We ran DFT-LDA on CrB-type ZrNi and found that its DOS within ~0.2 eV of E_F is 0.683 states/eV per atom and its average Fermi velocity is 3.117 10⁵ m/s.
When a (100) film of Fe3C (about 8 Å thick, with Co for the outermost Fe) is calculated with revPBE, the net magnetic moment μ is 1.47 μB per atom.
When CoNiSi4 [R-3m, rhombohedral] is calculated with DFT (PBEsol), the V/N is 12.6 A^3/atom.
When the neutral Cu interstitial (Cu_i) in GeSi5 [P-3m1, trigonal] (supercell of 48 atoms, under germanium-rich conditions) is calculated with PBE+D2 (remark: doubtful: it includes the strain energy of another functional's geometry), the formation energy E_f is 1.66 eV.
When Fe2Co3Ag3 [P4mm, tetragonal] is calculated with r2SCAN meta-GGA (remark: doubtful: it includes the strain energy of another functional's geometry), the E_f is 0.23 eV/atom.
We ran rigid-ion Morse (force field) on the (100) surface of Mg2ZnO3 [P21/m] (5.1 Å film) and found that its surface energy per unit area is 2.55 J/m^2.
We ran r2SCAN meta-GGA on Ge3Si3N8 [R3] and found that its a is 9.365 angstrom and its unit-cell edge length c is 5.750 angstrom.
When SiO2 [Cc, monoclinic] is calculated with non-SCC DFTB (tight binding), the V/N is 14.3 A^3/atom. Experiment gives it a volume of 14.74 Å³/atom (diffraction).
When a neutral Sb-on-Bi antisite in monoclinic BiSbO4 [C2/c] (36-atom cell, from the pure elements) is calculated with PET-OMat-S (machine-learned potential), the formation energy E_f is -0.05 eV.
We ran r2SCAN meta-GGA on a (001)-oriented α-Cr surface (7.0 Å thick film) (remark: doubtful) and found that its E_vac − E_F is 4.07 eV. As measured, Cr (Im-3m) has a work function of 4.4 eV (polycrystal, preferred literature value).
When a (100)-oriented BiTaTe4 surface [Pmn2_1, orthorhombic] (5.8 Å thick film) is calculated with DFT (PBEsol), the theoretical band gap is 0.32 eV.
When a nanosheet of BP [P6_3/mmc, hexagonal] (3L) is calculated with HSE06 hybrid DFT, the electron affinity χ is 4.94 eV.
We ran PET-OMat-S (machine-learned potential) on Mg3Se2S [Cmc21] and found that its V/N is 25.6 A^3/atom.
We ran DFT (PBE) on an In dopant on a Zn site (In_Zn) in ordered Mg0.75Zn0.25O [Pm-3m, cubic] (1 in every 4 substituted) (remark: doubtful) and found that its substitution energy E_sub is 2.16 eV.
When the neutral H interstitial (H_i) in ordered Sn1.5Ge1.5N4 [P-6, hexagonal] (28-atom simulation cell, with respect to the elemental phases) is calculated with DFT (PBEsol) (remark: doubtful: it includes the strain energy of another functional's geometry), the formation energy E_f is 2.16 eV.
We ran DFT (PBE) on Mn3Ir [P63/mmc] and found that its a is 5.166 angstrom and its unit-cell edge length c is 4.042 angstrom.
We ran DFT (PBE) on neutral P on the Be site (P_Be) in K4BePAs [R3m, rhombohedral] (28-atom supercell) and found that its largest local spin magnetic moment μ_spin is 0.165 μB.
We ran DFT (PBE) on a (111)-oriented L12 MnNi3 surface [Pm-3m, cubic] (4.1 Å thick film) and found that its avg. NN distance r_NN is 2.455 angstrom, its slab thickness between the outermost nuclei is 2.268 angstrom and its shortest interatomic distance is 2.431 angstrom.
When a nanosheet of ordered In0.5Ga0.5S0.5Se0.5 [R3m, rhombohedral] (1 monolayer) is calculated with PBE+D3 (remark: doubtful), the E_vac − E_VBM is 5.87 eV.
When a (100)-oriented LiCuIn4 surface [I422, tetragonal] (6.7 Å thick film) is calculated with DFT (PBE), the avg. NN distance r_NN is 2.771 angstrom, the slab thickness between the outermost nuclei is 5.457 angstrom and the shortest interatomic distance is 2.701 angstrom.
When a neutral Ge vacancy (next to 4 Sn) in SnGe [P21/m] (24-atom cell, Sn-rich) is calculated with r2SCAN meta-GGA (remark: doubtful: it includes the strain energy of another functional's geometry), the formation energy E_f is 1.94 eV.
When a Pb dopant on a Li site (Pb_Li) (site 1 of 2) in Li2NbBiO6 [R3, rhombohedral] (1 in every 14 substituted) is calculated with DFT (PBE) (remark: doubtful: it includes the strain energy of another functional's geometry), the substitution energy E_sub is 0.88 eV.
We ran PW91 on Ta2NbWCo12 [I4/mmm, tetragonal] (remark: doubtful: it includes the strain energy of another functional's geometry) and found that its energy of mixing ΔE_mix (reference states: TaNbCo6 and TaWCo6, both in space group P4/mmm) is -3.022 meV/atom.
When the (010) surface of TiNbMo2 [Imm2] (8.9 Å film) is calculated with DFT (PBEsol), the DOS within ~0.2 eV of E_F is 1.113 states/eV per atom.